Simulation summary

- CaSn3 in Pm-3m: the RPA on formation and cohesion (on PBEsol's orbitals) (remark: from white Sn) formation energy by the RPA -0.39 eV per atom [measured: formation enthalpy = -180 kJ/mol]
- B2 IrAl in Pm-3m: the RPA on formation and cohesion (on PBEsol's orbitals) formation energy by the RPA -0.97 eV per atom [measured: formation enthalpy = -185.5 kJ/mol (powder, direct synthesis calorimetry)]
- α-Al2O3: the RPA on formation and cohesion (on PBEsol's orbitals) formation energy by the RPA -3.33 eV per atom, cohesive energy by the RPA 6.05 eV per atom [measured: formation enthalpy = -3.4613 eV/atom (α, 298 K), cohesive energy = 731 kcal/mol, or 6.34 eV per atom (corundum)]
- CaPtSn in Pnma: the RPA on formation and cohesion (on PBEsol's orbitals) (remark: from white Sn) formation energy by the RPA -0.94 eV per atom
- RbPb2Br5 in I4/mcm: the RPA on formation and cohesion (on PBEsol's orbitals) formation energy by the RPA -1.30 eV per atom, cohesive energy by the RPA 2.73 eV per atom
- Ti4RuB2As in I4/mcm: the RPA on formation and cohesion (on PBEsol's orbitals) (remark: from hcp Ti and grey As) formation energy by the RPA -0.88 eV per atom
- CaNi2Ge2 in I4/mmm: the RPA on formation and cohesion (on PBEsol's orbitals) formation energy by the RPA -0.50 eV per atom
- tetragonal CsPb2Br5 in I4/mcm: the RPA on formation and cohesion (on PBEsol's orbitals) formation energy by the RPA -1.32 eV per atom, cohesive energy by the RPA 2.74 eV per atom